{"compound": "trigonal Na5Li", "space_group": "No. 164", "method": "PBEsol", "volume [Å³/atom]": 34}
{"compound": "orthorhombic CsRbPt3S4", "space_group": "No. 42", "method": "PET-OMat-S (machine-learned potential)", "volume [Å³/atom]": 28}
{"compound": "monoclinic AlInB6N4P4", "space_group": "No. 6", "method": "PBE+D3(BJ)", "volume [Å³/atom]": 13}
{"compound": "monoclinic SnGeSi4", "space_group": "No. 8", "method": "r2SCAN", "volume [Å³/atom]": 24}
{"compound": "D022 VNi3", "space_group": "No. 139", "method": "r2SCAN", "volume [Å³/atom]": 11, "experiment": "volume 11.14 Å³/atom (diffraction)"}
{"compound": "β-Si3N4", "method": "PBE", "volume [Å³/atom]": 11, "experiment": "volume 10.39 Å³/atom (200 K, diffraction)"}
{"compound": "monoclinic PtNiO4", "space_group": "No. 12", "method": "PBE+D3(BJ)", "volume [Å³/atom]": 11}
{"compound": "monoclinic In2AlGaN4", "space_group": "No. 6", "method": "GFN1-xTB (tight binding)", "volume [Å³/atom]": 15}